DFT results

As measured, Fe2BP3O12 (P63/m) has a volume of 11.49 Å³/atom (293 K, diffraction). With LAK, we obtain for Fe2BP3O12 (P63/m) a cell volume per atom of 11.6 Å3/atom. When Bi2Hg3S2Cl8 (C2/m) is measured, the volume is 26.40 Å³/atom (293 K, diffraction). With HSE06+D3, we obtain for Bi2Hg3S2Cl8 (C2/m) a cell volume per atom of 26.1 Å3/atom.